First-principles data

We ran DFT (PBEsol) on Ga2La (P6/mmm) and found that its volume is 23.1 Å³ per atom. Measurements on it find a volume of 23.79 Å³/atom (diffraction).

We ran DFT (PBEsol) on AgRhRu2 (P3m1) and found that its volume is 14.2 Å³ per atom.

When lead titanate (PbTiO3) (P4mm) (under 12 GPa) is calculated with MACE-MPA-0 (machine-learned potential), the volume is 11.9 Å³ per atom. In experiments on PbTiO3 (P4mm) at ambient pressure, the volume is 12.68 Å³/atom (298 K, diffraction).

We ran DFT-LDA on Na2In2Se3S (Cm) and found that its volume is 22.0 Å³ per atom.

When half-Heusler GeNiTi is calculated with r²SCAN+rVV10, the volume is 14.7 Å³ per atom.

When ScGaN2 (P3m1) (+3% biaxial strain in the (0001) plane) is calculated with PET-OMat-S (machine-learned potential), the volume is 13.5 Å³ per atom.

We ran DFT-LDA on Hf2N3Ti (P-3m1) and found that its volume is 10.4 Å³ per atom.

When platinum (Pt) (under biaxial strain of -1.2% in the (001) plane) is calculated with DFT (PBEsol), the volume is 14.9 Å³ per atom. Experiment gives unstrained Pt (Fm-3m) a volume of 15.09 Å³/atom (diffraction).

When NiAs-type PtSn is calculated with DFT (PBEsol), the volume is 20.0 Å³ per atom. In the lab, it shows a volume of 19.91 Å³/atom (diffraction).

We ran SevenNet-l3i5 (machine-learned potential) on CuO3Zn2 (I4/mmm) and found that its volume is 9.9 Å³ per atom.

We ran DFT-LDA on B32 lithium aluminide and found that its volume is 15.3 Å³ per atom.

When La3LuS4 (Pm-3m) is calculated with DFT (PBE), the volume is 24.3 Å³ per atom.

When C4Nb3Zr (Pm-3m) is calculated with PET-OMAD-S (machine-learned potential), the volume is 11.4 Å³ per atom.

When Ag (Fm-3m) (at 3 GPa) is calculated with DFT (PBEsol), the volume is 16.3 Å³ per atom. In experiments on Ag (Fm-3m) at ambient pressure, the volume is 17.06 Å³/atom (diffraction).

When zinc telluride (ZnTe) is calculated with SevenNet-l3i5 (machine-learned potential), the volume is 29.6 Å³ per atom. In experiments on it, the volume is 28.08 Å³/atom (diffraction).

We ran PET-OMat-S (machine-learned potential) on In2NP (R3m) and found that its volume is 21.0 Å³ per atom.

When BHfSiZr (P4/mmm) is calculated with DFT-LDA, the volume is 16.1 Å³ per atom.

We ran PET-OMat-S+D3(BJ) (machine-learned potential) on AlGaO3 (R3m) (under biaxial strain of +0.5% in the (0001) plane) and found that its volume is 10.4 Å³ per atom.

We ran DFT (PBEsol) on Ca3MgS4 (Pm-3m) and found that its volume is 21.3 Å³ per atom.

We ran DFT-LDA on cubic cadmium sulfide (F-43m) and found that its volume is 24.0 Å³ per atom. Experiment gives it a volume of 24.81 Å³/atom (diffraction).

We ran DFT (PBEsol) on AuNaTe (P63/mmc) and found that its volume is 26.0 Å³ per atom. Measurements on AuNaTe (P63/mmc) find a volume of 25.54 Å³/atom (diffraction).

When CuSTeZn (R3m) is calculated with r2SCAN meta-GGA, the volume is 22.1 Å³ per atom.

We ran SevenNet-l3i5 (machine-learned potential) on osmium (Os) (P63/mmc) and found that its volume is 14.4 Å³ per atom. Experimentally, it has a volume of 13.98 Å³/atom (diffraction).

When CSTi2 MAX phase (under biaxial strain of -1% in the (0001) plane) is calculated with DFT (PBEsol), the volume is 11.9 Å³ per atom. When unstrained CSTi2 (P63/mmc) is measured, the volume is 12.49 Å³/atom (diffraction).